Calculated properties

r2SCAN+U run on CCTO (space group Im-3, cubic) finished: maximum magnetic moment on an individual atom = 0.69 μB, spontaneous magnetization = 0.00 T, energy by which FM order is favored over the best competing order = -3 meV per magnetic atom; vs experiment: ordered moment = 0.796 μB (for Cu, at 2 K, by neutron diffraction, on a single crystal)